Ta2Nb5 (C2/m), Sn substituting for Nb (next to 9 Nb and 5 Ta), 1 in 20
functional: hybrid DFT (HSE06)
average DOS within approximately ±0.4 eV of the Fermi level: 0.945 states/eV per atom

KAuSe2 (P4/mbm), neutral V_Se, 32-site supercell, all Δμ = 0 relative to the elemental phases
functional: DFT-PBEsol
E_f: 1.53 eV

Co4PdNi (P-6m2)
functional: PET-OMat-S (machine-learned potential)
atomic volume: 11.7 A^3/atom

VPt5Ni6 (Immm), (001)-oriented surface, 11.3 Å slab
functional: DFT-PBEsol
average DOS within approximately ±0.2 eV of the Fermi level: 1.592 states/eV per atom

HfZr2Ru3 (P-3m1), (10-10)-oriented surface, 11.8 Å slab
functional: DFT (r2SCAN)
specific surface energy: 2.53 J/m^2

Nb3C2 (R-3c), neutral Nb_i, 40-atom host supercell
functional: DFT (r2SCAN)
average DOS within approximately ±0.4 eV of the Fermi level: 0.402 states/eV per atom

Ga2Al4AsSb5 (Pmm2), neutral V_Al (site 2 of 3), 24-site supercell, all Δμ = 0 relative to the elemental phases
functional: PBEsol+D3(BJ)
remark: doubtful: it includes the strain energy of another functional's geometry
E_f: 2.42 eV

rock-salt ZnO (Fm-3m), Zr substituting for Zn, 1 in 27
functional: DFT-PBEsol
calculated largest energy gap near the Fermi level: 0.828 eV
calculated electronic gap between occupied and empty levels: 0.000 eV
experiment: undoped ZnO (wurtzite, P63mc): band gap 3.44 eV (single crystal, 10 K, photoluminescence)